First-principles data

MS1 run on calcium yttrium selenide (CaY2Se4) (Imma) finished: hole conductivity effective mass (directional harmonic mean) = 0.733 m_0
DFT-LDA run on K2CdSiTe4 (I-42m), (100) surface, 4.2 Å film finished: valence band maximum below the vacuum level = 5.30 eV
DFT-LDA run on YSc4AlN6 (Pmm2), neutral Y vacancy, 48-atom cell, from the pure elements (remark: doubtful: it includes the strain energy of another functional's geometry) finished: defect formation energy = 9.03 eV
DFT (PBEsol) run on Ga2GeO5 (Pnnm), vanadium substituting for germanium, 1 out of 4 (remark: doubtful: differences from other cells or methods may come from unequal k-meshes, smearings or other settings) finished: largest on-site spin moment = 0.728 μ_B
HSE06 hybrid DFT run on diamond cubic Si (Fd-3m) finished: mean atomic volume = 20.1 Å³/atom; vs measured: volume 20.02 Å³/atom (300 K, diffraction)
HSE06 hybrid DFT run on NaC2O2 (P2_1/c) finished: calculated widest DOS gap near the Fermi level EF = 4.122 eV, calculated energy gap between occupied and unoccupied states = 4.122 eV
r2SCAN meta-GGA run on GdCu2 (Fd-3m) finished: mean atomic volume = 17.0 Å³/atom
r2SCAN meta-GGA run on YMn2PN (Cmcm), lutetium substituting for yttrium (Lu_Y), 1 out of 6 (remark: doubtful: it relaxed to a cell whose proportions differ from the given one's by over 8%) finished: substitutional energy = 0.22 eV